Computed values

β-molybdenum disilicide; PBEsol; atomic volume 13 Å3/atom [observed: MoSi2 (I4/mmm): volume 13.42 Å³/atom (diffraction)]
boron nitride [P-6m2, #187]; r2SCAN+rVV10; atomic volume 9 Å3/atom [observed: BN (F-43m): volume 5.91 Å³/atom (diffraction)]
In4NAs3 [P3m1, #156], under 6 GPa pressure; MACE-MPA-0 (machine-learned potential); atomic volume 24 Å3/atom
Ga3AlP2Sb2 [R3m], -1.2% uniaxial strain along [11-20]; CAM-B3LYP+SOC; atomic volume 24 Å3/atom
silicon phosphide [C2/m, #12], +1.5% [010] uniaxial strain; HSE06+D3(BJ); atomic volume 19 Å3/atom [observed: unstrained SiP (Cmc21): volume 20.64 Å³/atom (293 K, diffraction)]
In3AlAs4 [P3m1]; PBEsol; atomic volume 27 Å3/atom
Ta2V3Al [R-3m, #166]; r2SCAN+D3(BJ); atomic volume 15 Å3/atom
CsCl-type cobalt aluminide, (111) plane strained biaxially by +1%; MACE-MPA-0 (machine-learned potential); atomic volume 12 Å3/atom